DFT results

r2SCAN run on Zn(OH)2·H2O in P1, no. 1 finished: total magnetic moment per atom = 0.00 μB/atom
r2SCAN run on alpha-cerium dicarbide, spin polarisation off finished: ρ = 6.10 g/cc, cohesive energy = 6.68 eV per atom, DOS at the Fermi level = 1.128 per eV per atom; vs observed: CeC2 (I4/mmm): density = 5.47 g/cm³
r2SCAN run on Ra2YBiO6 in Fm-3m, (311) surface finished: surface energy γ = 1.41 J/m^2
HSE06 run on Zn3Ge2Te5 in Cm, no. 8 finished: calculated smallest valence-to-conduction band separation at the same k-point = 1.32 eV, calculated band gap including spin-orbit coupling = 1.11 eV
AMSET without the carriers' screening of phonons (r2SCAN's bands fitted to HSE06's, with spin-orbit coupling) run on Ba3BiN in P63/mmc, no. 194 finished: p-type carrier mobility at 600 K computed with AMSET = 32 cm² V⁻¹ s⁻¹, p-type PF_max (AMSET, 600 K) = 5.1 μW/(cm K²), S (AMSET, p = 10¹⁹ cm⁻³, T = 600 K) = 271 μV/K, p-type zT_max at 600 K for an assumed κ_lat = 0.25, AMSET hole mobility along the second-best axis at 600 K = 37 cm² V⁻¹ s⁻¹, intrinsic hole–polar-phonon scattering rate at 600 K = 168.4 per ps
r2SCAN run on hexagonal Y2O2S in P-3m1 finished: ρ = 4.89 g/cc, energy relative to competing phases = -105 meV atom⁻¹, cohesive energy = 6.89 eV per atom; vs observed: density = 4.86 g/cm³ (trigonal, 293 K)
HSE06 with independent particles, at long wavelengths run on delafossite AgScO2, wavelength: 193 finished: independent-particle refractive index n(λ → ∞) from the HSE06 band structure = 2.13, zero-frequency IPA birefringence from the HSE06 band structure = 0.095
r2SCAN run on Ir8Pt8BeSi7 in F-43m, no. 216 finished: V/N = 14.8 A^3/atom
r2SCAN, quasi-harmonic to first order run on ZrGeO4 in I41/amd finished: r2SCAN-calculated average linear thermal expansivity at T = 300 K = 2.6 ppm/K, mean αL (r²SCAN, 300–1000 K) = 3.7 ppm/K, r2SCAN-calculated mean Grüneisen constant at 300 K = 0.63, isochoric temperature derivative of pressure at 300 K from r2SCAN = 1.62 MPa/K
Boltzmann equation in r2SCAN run on Cs2BeSnTe4 in C2/c, no. 15, temperature: 300 finished: average κL at 300 K (BTE, r2SCAN) = 0.32 W/mK, lattice thermal conductivity along the least conductive direction at 300 K (BTE, r2SCAN) = 0.21 W/mK, κph anisotropy ratio (max/min, 300 K, r2SCAN-BTE) = 1.89, average phonon linewidth-to-frequency ratio at 300 K from the Boltzmann transport equation with r2SCAN = 4.29 %, relative coherence contribution to the lattice thermal conductivity at 300 K (BTE, r2SCAN) = 31.08 %
r2SCAN run on Cs6NiAs2 in Cmcm, no. 63 finished: transport spin polarisation Pt (negative for minority spin) = 0.00 %, smallest unscreened plasma frequency for any polarisation direction = 0.43 eV, plasma frequency maximized over polarization directions = 2.31 eV, resistivity × mean free path (ρλ) = 65.3 10⁻¹⁶ Ω m², (ρλ)_min (best transport axis) = 37.0 10⁻¹⁶ Ω m², ρλ along the worst axis = 962.6 10⁻¹⁶ Ω m²
optB86b-vdW run on AgI (silver monoiodide) in Fm-3m, no. 225 finished: calculated band-gap energy = 0.55 eV; vs observed: AgI (P63mc): band gap = 2.8 eV
r2SCAN run on BaCaZnTe3 in Pnma, no. 62 finished: bulk modulus = 27 GPa
r2SCAN run on KYHf3CN4(0001) surface in R3m, no. 160 (remark: may be polar) finished: surface energy γ = 0.80 J/m^2
HSE06 run on Ga3GeSbAs2 in Imm2, no. 44 finished: calculated smallest valence-to-conduction band separation at the same k-point = 0.65 eV
PBEsol run on Li3SnTe in P4/nmm finished: bulk modulus = 32 GPa
Meep, on r2SCAN run on PaB12 in Fm-3m, no. 225, gap: HSE06 finished: reticle-induced offset in best focus between two pitches = 10.7 nm, image contrast of the mask's dense lines = 99.6 %
r2SCAN, from the optical spectrum run on Cu15O8 in R-3m, no. 166 finished: Drude plasma energy ħω_p = 1.33 eV
r2SCAN+rVV10 run on SnSb2Te4 in R-3m, no. 166 finished: bulk modulus = 33 GPa; vs observed: bulk modulus = 31.6 GPa (300 K, high-pressure powder XRD)
r2SCAN run on GaO (gallium(II) oxide) in Pbca, no. 61 finished: calculated Kane energy EP of the lowest direct interband transition = 4.42 eV
r2SCAN run on Ba2PbTiO6(010) surface in Amm2, no. 38 finished: ionisation energy = 6.47 eV
HSE06 run on vacancy-ordered double perovskite cesium hexachlorotellurate(IV) in Fm-3m, no. 225 finished: electron density-of-states effective mass (HSE06) = 2.05 m_0, HSE06 conduction-band complexity factor = 3.8, effective mass m* of electrons along the axis of smallest mass from the HSE06 hybrid functional = 0.84 m_0, HSE06 electron effective mass along the heaviest direction = 0.84 m_0, HSE06 minimum direct CB1–CB2 splitting near the CBM = 0.64 eV, assured HSE06 conduction-band complexity factor = 2
r2SCAN run on BaS7 in C2 finished: V/N = 28.8 A^3/atom
HSE06 run on Cs2HgZnP2 in C2/m, no. 12 finished: calculated smallest valence-to-conduction band separation at the same k-point = 1.65 eV, calculated band gap including spin-orbit coupling = 1.20 eV, ρ = 4.38 g/cc, energy relative to competing phases = 73 meV atom⁻¹